When unstrained SnTe (NaCl type, Fm-3m) is measured, the band gap is 0.18 eV (300 K).
Q: What does PBE give for rock-salt SnTe (Fm-3m) (+1.5% biaxial strain in the (001) plane) (remark: doubtful: the gap is so narrow that the bands may be crossed or inverted)?
A: The calculated band gap is 0.1 eV.

Q: What does PET-OMat-S (machine-learned potential) give for orthorhombic Ni$_6$GaBi (Pmm2, orthorhombic) ((010) plane strained biaxially by +3%)?
A: The energy relative to the unstrained cell is 13.02 meV/atom and the mean in-plane stress, positive in tension is 5.852 GPa.

Task: estimate the PBE+D3 result for tetragonal K$_2$SnBr$_6$ (P4/mnc, tetragonal).
Answer: volume 34 Å³ per atom

Task: estimate the LDA result for trigonal Cd$_2$PI (P3m1, trigonal) (+3% [11-20] uniaxial strain, lateral dimensions fixed).
Answer: energy relative to the unstrained cell 5.741 meV/atom and uniaxial stress, positive in tension 1.989 GPa

Q: What does r2SCAN give for SnGeSeTe (Pmm2) (+1.5% biaxial strain in the (001) plane)?
A: The energy relative to the unstrained cell is 3.488 meV/atom and the mean in-plane stress, positive in tension is 1.336 GPa.

Task: estimate the PBE+D3 result for tetragonal BaIn$_2$ (P4/nmm, tetragonal) (-4.5% [110] uniaxial strain, lateral dimensions fixed).
Answer: energy relative to the unstrained cell 12.41 meV/atom and uniaxial stress, positive in tension -2.790 GPa

Experiment gives In0.75Ga0.25P (P63mc) a band gap of 1.6 eV (nanostructure, 10 K, photoluminescence assigned to band-to-band emission).
Task: estimate the PBEsol result for rhombohedral In$_3$GaP$_4$ (R3m, rhombohedral) (-2.4% (0001) biaxial strain, out-of-plane dimension fixed).
Answer: calculated band gap 0.7 eV

Q: What does PBE+U give for hexagonal KBe$_3$CoF$_9$ (P-6c2, hexagonal)?
A: The volume is 14 Å³ per atom.

Q: What does PBE give for monoclinic NaHMn$_2$O$_5$ (Cm, monoclinic) (remark: not the ground state)?
A: The magnetic moment is 0.7 μB per atom.

Q: What does PBEsol give for BaSrZr2O6 (R3m) (+2.25% biaxial strain in the (0001) plane, other dimensions held)?
A: The mean distance to the nearest neighbour is 2.228 Å, the shortest distance from Zr to its first shell of neighbours is 2.082 Å and the longest distance from Zr to its first shell of neighbours is 2.145 Å.

Q: What does MACE-MPA-0 (machine-learned potential) give for hexagonal PdCo$_3$ (P-6m2, hexagonal)?
A: The bulk modulus is 190 GPa.

Q: What does LDA give for monoclinic InGa$_5$Te$_6$ (Cm, monoclinic) (remark: doubtful: it includes the strain energy of another functional's geometry)?
A: The formation energy is -0.3 eV per atom.